Compound & Symmetry & System & Method & Remark & Result & observed \\
\hline
Cd₃Zn₂S₅ & R3m & - & r2SCAN meta-GGA & - & enthalpy of formation -0.86 eV per atom & - \\
fluorite-type NiSi₂ & - & - & RPA@r2SCAN & - & enthalpy of formation -0.23 eV per atom & formation enthalpy = -20.7 kcal/mol (CaF2 type) \\
YSc₂InN₄ & I4/mmm & -1% uniaxial strain parallel to [110] & PBEsol on HSE06 bands + SOC & doubtful & average electron mobility perpendicular to the stress at 300 K 185.1 cm²/Vs & - \\
MoSiC₂ & P6₃mc & - & GGA-PBEsol & - & C33 453.3 GPa; C44 75.94 GPa; isotropic Poisson ratio (VRH) 0.301; longitudinal sound speed in the polycrystalline material 8.216 km/s; transverse wave speed cT in a polycrystalline solid 4.387 km/s; Debye temperature from elastic wave velocities 646.8 K & - \\
Ag₃Co₃SeS₅ & Cm & - & r2SCAN meta-GGA & - & me* 0.41 m_0 & - \\
Mn₂IrIn & F4̄3m & - & r2SCAN+rVV10 & not the ground state & average DOS within approximately ±0.2 eV of the Fermi level 0.272 states/eV per atom; average Fermi velocity 6.432 10⁵ m/s; degree of spin polarisation around EF 47.95 %; largest local spin magnetic moment μ_spin 4.084 Bohr magnetons & - \\
Li₂TlGaS₄ & I4̄ & - & SOGGA & - & mean electronic dielectric constant ε∞ 5.812; isotropically averaged refractive index n(λ → ∞) 2.411; birefringence Δn (ne − no) 0.107 & - \\
KNaMg₂Bi₂ & P4mm & - & PET-OMat-S (machine-learned potential) & - & bulk modulus B0 19 GPa & - \\
CsAgTe & P4/nmm & - & PET-OMAD-S (machine-learned potential) & - & bulk modulus B0 19 GPa & - \\
MgZn₄Se₃Te₂ & Cm & - & r2SCAN-L & - & computed Eg (direct) 1.582 eV & - \\
Pb3GeO8 & P-4m2 & - & GGA-PBEsol & without LO-TO splitting & maximum zone-center phonon frequency (no LO-TO splitting) 666 cm-1 & - \\
SrYGa2 & Amm2 & - & GGA-PBEsol & - & ρ(300 K) 78.3 micro-ohm cm & - \\
Ca₂ThS₄ & Cmmm & -1.5% uniaxial strain parallel to [001] & r2SCAN+D3(BJ)-ATM & - & atomic volume 26.8 Å³/atom & - \\
Rb₃VO₄ & I4̄2m & at the lattice parameters of K₃VO₄ & GGA-PBEsol & without LO-TO splitting & maximum zone-center phonon frequency (no LO-TO splitting) 848 cm-1 & - \\
Bi₄O₇ & P1̄ & (100) in-plane biaxial strain of +1.5% & SevenNet-l3i5 (machine-learned potential) & - & atomic volume 16.3 Å³/atom & unstrained Bi4O7 (P-1): volume = 15.47 Å³/atom (diffraction) \\
InGa₃P₂Sb₂ & Amm2 & - & sX-LDA & - & computed band gap Eg 0.00 eV & - \\
LaZrNi₄Ga₂ & P6̄m2 & - & DFT-LDA & - & enthalpy of formation -0.56 eV per atom & - \\
ZnBiCl & Cmcm & - & r2SCAN+D3(BJ)-ATM & - & enthalpy of formation -0.58 eV per atom & - \\
V₄NbSi₄ & I4/m & - & r2SCAN meta-GGA & without LO-TO splitting & maximum zone-center phonon frequency (no LO-TO splitting) 479 cm-1 & - \\
WMoSiGe3 & Cm & +1% uniaxial strain along [100] & DFT-LDA & - & atomic volume 14.3 Å³/atom & - \\
GeSi₉C₂ & Pmm2 & +2.4% uniaxial deformation along [100], cell otherwise fixed & HSEsol & - & strain energy 6.763 meV per atom; tension-positive uniaxial stress 5.425 GPa & - \\
chalcopyrite AgGaSe₂ & - & - & HSE06 hybrid DFT & - & atomic volume 25.1 Å³/atom & volume = 24.26 Å³/atom (diffraction) \\
InAl₃P₂Bi₂ & Amm2 & - & r2SCAN meta-GGA & - & volumetric mass density 5.178 g/cm^3; avg. NN distance rNN 2.524 Å; a-axis lattice constant 4.252 Å; lattice constant b 8.419 Å; lattice parameter c 12.11 Å; mean Al–neighbor distance (4 nearest neighbors) 2.579 Å & - \\
SnPbMg₂SeTe₃ & Pm & - & GGA-PBEsol & doubtful & static k value 18.0 & - \\